Simulation summary

With Stillinger-Weber (force field), we obtain for Zn$_2$SeTe (Pmn2$_1$) a bulk elastic modulus of 76 GPa.

With AM05, we obtain for the (001) facet of monoclinic HfO$_2$ (10.3 Å thick) a calculated band gap E$_g$ of 3.79 eV. Experiment gives bulk HfO2 (monoclinic, P21/c) a band gap of 5.7 eV.

With DFT (PBE), we obtain for a film with its surfaces parallel to the (10$\bar{1}$0) planes of PtTe$_2$ (platinum telluride) (≈14 Å thick, Te → Se substitution at the outermost Te sites) an average nearest-neighbor distance of 2.644 Å, a vertical height h between the lowest and highest atoms of 12.26 Å and a shortest interatomic distance between a substituted site and the remainder of the film of 2.555 Å.

Calculations on neutral interstitial Si ($\mathrm{Si_{i}}$) in ZrTiSi$_2$ (zirconium titanium silicide) (Pmn2$_1$) (pure-element reservoirs, 32-atom supercell) with PET-OMat-S (machine-learned potential) yield an energy of formation of 3.37 eV.

With SevenNet-l3i5 (machine-learned potential), we obtain for tetragonal CsAuI3 (I4/mmm) a heat of formation of -0.84 eV atom⁻¹.

Calculations on the (100) facet of In$_2$AlSb$_3$ (indium aluminum antimonide) (I$\bar{4}$m2) (6.8 Å thick) with rSCAN (remark: doubtful: it includes the strain energy of another functional's geometry) yield a γ$_{surf}$ of 0.52 J/m².

Calculations on the (110) surface of CdO (F-43m) (10.9 Å film) with DFT (PBE) yield an ionization potential of 5.68 eV.

With HSE06@PBE, we obtain for the (11$\bar{2}$0) facet of greenockite (CdS) (10.3 Å thick) an EA of 4.05 eV. In the lab, CdS (P63mc) shows an electron affinity of 4.5 eV (approximate value).

With DFT (r2SCAN), we obtain for MnP-type PtSi a cell length a of 5.622 Å, a b lattice parameter of 3.612 Å, a c of 5.946 Å, a ρ of 12.28 g/cm³, an average nearest-neighbor distance of 2.418 Å and a shortest interatomic distance of 2.418 Å. In experiments on PtSi (Pnma), a = 5.61, b = 3.6, c = 5.95 Å (powder, X-ray diffraction, on the paper's own axes) and the density is 12.394 g/cm³ (MnP type, X-ray density).

With DFT (r2SCAN), we obtain for a neutral Ge vacancy ($\mathrm{V_{Ge}}$) in zincblende SiGe (F$\bar{4}$3m) (32 atoms/cell) (remark: doubtful: the moment doesn't fit the electron count, so bands are partly filled on this k-mesh) a total spin moment per cell of 0.667 μ_B and a maximum site-projected spin moment of 0.049 μ_B.

Calculations on the (11-20) surface of Ga4AlSb5 (R3m) (4.4 Å film) with PBEsol+D3 (remark: doubtful: it includes the strain energy of another functional's geometry) yield a γ$_{surf}$ of 0.62 J/m².

With DFT (r2SCAN), we obtain for a neutral Al vacancy in Hf6Al2CN (C2/m) (30-atom cell, from the pure elements) an energy of formation of 3.05 eV.

Calculations on HfVO$_4$ (hafnium vanadium oxide) (Pmc2$_1$) with LAK yield a calculated band gap E$_g$ of 0.00 eV.

Calculations on a substitutional Au impurity at the Cu site ($\mathrm{Au_{Cu}}$) in Zr$_5$CuPb$_3$ intermetallic (P6$_3$/mcm) (1 out of 4) with DFT (PBE) yield a ΔE$_{sub}$ of -0.52 eV.

With SCAN, we obtain for Li$_2$S (lithium sulfide) (Immm) (at a (110) biaxial strain of +3.6%) a calculated largest gap near E$_F$ of 3.769 eV and a calculated electronic gap between occupied and empty levels of 3.769 eV.

With DFT (PBE), we obtain for Ag substituting for Cu (5-fold site) in SrCu2Sb2 (Cmme) (1 in 12) a cell length a of 6.511 Å, a b lattice parameter of 6.531 Å, a c of 10.98 Å, an average nearest-neighbor distance at the 5-coordinate dopant site of 2.843 Å and a volume change per atom of 1.470 %.

Calculations on the (010) facet of MgSiSb$_2$ (Pna2$_1$) (13.5 Å thick) with DFT (PBE) yield an EA of 4.08 eV.

With HSE06@PBE, we obtain for a substitutional Ge atom ($\mathrm{Ge_{P}}$) in a sheet of P (1 out of 32) an ionization potential of 6.14 eV.

With DFT (PBE), we obtain for N substituting for O (site 2 of 2) in MgSeO (R3) (1 in 8) (remark: doubtful) a c of 9.928 Å.

With MACE-MPA-0 (machine-learned potential), we obtain for K$_3$B$_2$TaNb$_2$O$_{12}$ (Amm2) a heat of formation of -2.69 eV atom⁻¹.

With PW91, we obtain for WRuO$_4$ (tungsten ruthenium oxide) (Cmmm) a bulk elastic modulus of 256 GPa.

Calculations on La$_3$Pd$_2$ intermetallic (R$\bar{3}$) with DFT (r2SCAN) yield a ρ of 7.427 g/cm³, an average nearest-neighbor distance of 3.008 Å, a cell length a of 9.178 Å, a c of 17.36 Å and an average distance between Pd and its 9 nearest neighbours of 3.152 Å.

With vdW-DF-C09, we obtain for YNi$_2$ intermetallic (Fd$\bar{3}$m) an electronic density of states near the Fermi level (within about 0.4 eV) of 0.641 states/eV per atom.

With DFT (PBE), we obtain for a neutral Al vacancy ($\mathrm{V_{Al}}$) in fluorite-type Al$_2$Cu (24-atom cell, Al-rich growth conditions) (remark: doubtful: it includes the strain energy of another functional's geometry) an energy of formation of 1.96 eV.